Calculated properties

Compound; Space group; Theory; Result; experiment
Pb₃GeO₈; Immm, no. 71; DFT (r2SCAN); "fraction of the positive contribution to thermal expansion canceled by modes with negative Grüneisen parameters at 300 K (r2SCAN) 9 %; fully quasi-harmonic mean linear thermal expansivity at T = 300 K computed with r2SCAN 7.0 10⁻⁶/K; largest principal value of the r²SCAN thermal expansion tensor at 300 K 9.0 10⁻⁶/K; lowest linear thermal expansion coefficient in any direction at 300 K (r2SCAN) 3.5 10⁻⁶/K; minimum axial CTE at 300 K (r2SCAN) 3.5 10⁻⁶/K"; -
LaCoNiAs₂; P4/nmm, no. 129; DFT (r2SCAN); "fraction of the positive contribution to thermal expansion canceled by modes with negative Grüneisen parameters at 300 K (r2SCAN) 0.00 %; fully quasi-harmonic mean linear thermal expansivity at T = 300 K computed with r2SCAN 14.3 10⁻⁶/K; CTE-mismatch stress per kelvin on a Si substrate (r2SCAN CTE) 2.46 MPa/K"; -
Sc₂ZnN; Cmcm, no. 63; DFT (r2SCAN); "fraction of the positive contribution to thermal expansion canceled by modes with negative Grüneisen parameters at 300 K (r2SCAN) 0.00 %; fully quasi-harmonic mean linear thermal expansivity at T = 300 K computed with r2SCAN 10.9 10⁻⁶/K"; -
Ge₃Si₁₃; P1, no. 1; DFT (r2SCAN); "fraction of the positive contribution to thermal expansion canceled by modes with negative Grüneisen parameters at 300 K (r2SCAN) 14 %; fully quasi-harmonic mean linear thermal expansivity at T = 300 K computed with r2SCAN 3.6 10⁻⁶/K; mean linear CTE mismatch with 21 × 10⁻⁶/K at 300 K (r2SCAN) 17.5 10⁻⁶/K"; -
Ta5Ga2C3; R-3m; DFT (r2SCAN); "fraction of the positive contribution to thermal expansion canceled by modes with negative Grüneisen parameters at 300 K (r2SCAN) 0.00 %; fully quasi-harmonic mean linear thermal expansivity at T = 300 K computed with r2SCAN 7.1 10⁻⁶/K"; -
Sc₅Si₂Te₂; Cmce, no. 64; DFT (r2SCAN); "fraction of the positive contribution to thermal expansion canceled by modes with negative Grüneisen parameters at 300 K (r2SCAN) 0.00 %; fully quasi-harmonic mean linear thermal expansivity at T = 300 K computed with r2SCAN 13.7 10⁻⁶/K; mean linear CTE mismatch with 21 × 10⁻⁶/K at 300 K (r2SCAN) 8.2 10⁻⁶/K"; -
beta-Ca2SiO4; P21/c; DFT (r2SCAN); "fraction of the positive contribution to thermal expansion canceled by modes with negative Grüneisen parameters at 300 K (r2SCAN) 0.00 %; fully quasi-harmonic mean linear thermal expansivity at T = 300 K computed with r2SCAN 13.0 10⁻⁶/K; mean linear CTE (300–1000 K) mismatch with 5 × 10⁻⁶/K (r2SCAN) 8.59 10⁻⁶/K"; linear thermal expansion coefficient = 14.1 10⁻⁶/K (295 to 923 K, high-temperature powder X-ray diffraction at ambient pressure)
Mg₂NiIn₈; P4/mmm, no. 123; DFT (r2SCAN); "fraction of the positive contribution to thermal expansion canceled by modes with negative Grüneisen parameters at 300 K (r2SCAN) 0.00 %; fully quasi-harmonic mean linear thermal expansivity at T = 300 K computed with r2SCAN 35.3 10⁻⁶/K; Eα² at 300 K (Young's modulus E, mean linear CTE α from r2SCAN) 25.5 J/(m³ K²)"; -
A15 Mo₃Ge; -; DFT (r2SCAN); "fraction of the positive contribution to thermal expansion canceled by modes with negative Grüneisen parameters at 300 K (r2SCAN) 0.00 %; fully quasi-harmonic mean linear thermal expansivity at T = 300 K computed with r2SCAN 6.6 10⁻⁶/K; r2SCAN thermal pressure coefficient in the high-temperature limit 5.09 MPa/K"; -
MgNi3P2; C2/m; DFT (r2SCAN); "fraction of the positive contribution to thermal expansion canceled by modes with negative Grüneisen parameters at 300 K (r2SCAN) 0.00 %; fully quasi-harmonic mean linear thermal expansivity at T = 300 K computed with r2SCAN 13.7 10⁻⁶/K; r2SCAN adiabatic barocaloric coefficient dT/dp at 300 K 3.79 K/GPa"; -
olivine magnesium orthosilicate; -; DFT (r2SCAN); "fraction of the positive contribution to thermal expansion canceled by modes with negative Grüneisen parameters at 300 K (r2SCAN) 0.00 %; fully quasi-harmonic mean linear thermal expansivity at T = 300 K computed with r2SCAN 9.4 10⁻⁶/K; mean linear CTE (300–1000 K) mismatch with 5 × 10⁻⁶/K (r2SCAN) 6.05 10⁻⁶/K"; linear thermal expansion coefficient = 11 10⁻⁶/K (298 to 1273 K)
Fe₂TiSi; Fm-3m, no. 225; DFT (r2SCAN); "fraction of the positive contribution to thermal expansion canceled by modes with negative Grüneisen parameters at 300 K (r2SCAN) 0.00 %; fully quasi-harmonic mean linear thermal expansivity at T = 300 K computed with r2SCAN 6.7 10⁻⁶/K"; -
CaPdAlSi₂; I-4m2, no. 119; DFT (r2SCAN); "fraction of the positive contribution to thermal expansion canceled by modes with negative Grüneisen parameters at 300 K (r2SCAN) 0.00 %; fully quasi-harmonic mean linear thermal expansivity at T = 300 K computed with r2SCAN 15.4 10⁻⁶/K"; -
ScTi₄N₅; Immm, no. 71; DFT (r2SCAN); "fraction of the positive contribution to thermal expansion canceled by modes with negative Grüneisen parameters at 300 K (r2SCAN) 0.00 %; fully quasi-harmonic mean linear thermal expansivity at T = 300 K computed with r2SCAN 7.9 10⁻⁶/K"; -
Fe₃GaSn₂; P6/mmm, no. 191; DFT (r2SCAN); "fraction of the positive contribution to thermal expansion canceled by modes with negative Grüneisen parameters at 300 K (r2SCAN) 0.00 %; fully quasi-harmonic mean linear thermal expansivity at T = 300 K computed with r2SCAN 13.0 10⁻⁶/K; Eα² at 300 K (Young's modulus E, mean linear CTE α from r2SCAN) 23.1 J/(m³ K²)"; -
CaAl₂Si₆O₁₆; P1, no. 1; DFT (r2SCAN); "fraction of the positive contribution to thermal expansion canceled by modes with negative Grüneisen parameters at 300 K (r2SCAN) 23 %; fully quasi-harmonic mean linear thermal expansivity at T = 300 K computed with r2SCAN 7.5 10⁻⁶/K"; -